revPBE gives NaBeAs (P6<sub>3</sub>/mmc, #194) a V/N of 19.8 Å3/atom. Measurements on it find a volume of 18.85 Å³/atom (diffraction).
DFT (PBE) predicts that Ba<sub>2</sub>HfTaO<sub>6</sub> (P4/mmm, #123) (-1.2% [001] uniaxial strain) has a lattice parameter along the a axis of 4.179 Å, a cell parameter along the c axis of 8.246 Å, a D<sub>calc</sub> of 8.418 g/cm^3, a mean nearest-neighbour distance of 2.237 Å, a smallest first-neighbour distance of tantalum of 2.021 Å and a distance from Ta to its farthest first-shell neighbor of 2.089 Å.
DFT (PBEsol) gives HfTaSi<sub>2</sub> (Cmmm, #65) (remark: doubtful: it includes the strain energy of another functional's geometry) an enthalpy of formation of -0.39 eV/atom.
GFN1-xTB (tight binding) predicts that B2NP (R3m) (-1% biaxial strain in the (0001) plane) has a calculated band-gap energy of 1.48 eV.